monoclinic ordered LiAuSe0.5S0.5 (space group C2/m) ((010) in-plane biaxial strain of +1%) was studied in PBEsol, where its volume equals 23.6 Å³ per atom.
rhombohedral Ga6AlAsSb6 (space group R3m) ((0001) in-plane biaxial strain of -2%) was studied in r2SCAN, where its volume equals 27.2 Å³ per atom.
Mg2Ge3 (space group C2/m) was studied in HSE06, where its volume equals 19.4 Å³ per atom.
fcc Ar (at 3 GPa) was studied in r2SCAN+D3(BJ), where its volume equals 27.2 Å³ per atom.
tetragonal BaVO2H (space group P4/mmm) was studied in SCAN+rVV10, where its volume equals 12.4 Å³ per atom.
trigonal Sc3UCo6Ge2 (space group P3m1) was studied in r2SCAN+SOC, where its volume equals 13.9 Å³ per atom.
Within r2SCAN+D3(BJ), trigonal HfPt2S2Se4 (space group P3m1) (at 1.5 GPa) is found to have a volume of 20.9 Å³ per atom.
Mg2RhAl3 (space group R-3m) (at 10 GPa) was studied in PBEsol, where its volume equals 15.2 Å³ per atom.
Within PBEsol, rhombohedral Ag3Cu2NiBi2 (space group R3m) is found to have a volume of 17.4 Å³ per atom.
Within PBEsol, tetragonal FeSi5 (space group I4/mcm) is found to have a volume of 12.9 Å³ per atom.
monoclinic Li2AgAsSeS3 (space group Cm) ((100) in-plane biaxial strain of +2.4%) was studied in HSE06, where its volume equals 22.4 Å³ per atom.
tetragonal Ba2AgSbO6 (space group I4/m) (ε_[001] = -2.4%, uniaxial) was studied in r2SCAN, where its volume equals 14.4 Å³ per atom.
Within SevenNet-l3i5 (machine-learned potential), Cr2N (space group P42/mnm) is found to have a volume of 10.0 Å³ per atom. Measurements on Cr2N (P-31m) find a volume of 9.97 Å³/atom (diffraction).
cubic Pd7Ge (space group Fm-3m) was studied in optPBE-vdW, where its volume equals 15.4 Å³ per atom.
monoclinic Ni7AuAl4 (space group Pm) was studied in r2SCAN, where its volume equals 11.9 Å³ per atom.
tetragonal Pb2RuTaO6 (space group P4/mmm) (at 10 GPa) was studied in TM, where its volume equals 12.4 Å³ per atom.
tetragonal AgIn3N2Se2 (space group P-4m2) was studied in SG4, where its volume equals 20.5 Å³ per atom.
Within r2SCAN+D3(BJ), Sr2CaBr6 (space group C2/m) (+0.75% uniaxial strain along [001]) is found to have a volume of 34.1 Å³ per atom.
tetragonal ordered Si0.5Sn0.5 (space group I-4) ((001) in-plane biaxial strain of +1.6%) was studied in HSE06, where its volume equals 27.2 Å³ per atom.
Within MACE-MPA-0 (machine-learned potential), Co2Ni2GeSi (space group P4mm) is found to have a volume of 11.7 Å³ per atom.
Within PET-OMat-S (machine-learned potential), cubic Cs2UBr6 (space group Fm-3m) is found to have a volume of 41.8 Å³ per atom.
Within SevenNet-0 (machine-learned potential), Fe6CoSi (space group P4/mmm) is found to have a volume of 11.3 Å³ per atom.
InAl2Ga2Sb3As2 (space group Cm) was studied in r2SCAN, where its volume equals 27.5 Å³ per atom.
tetragonal Li2MgPbS4 (space group I-4) was studied in BLYP, where its volume equals 24.5 Å³ per atom.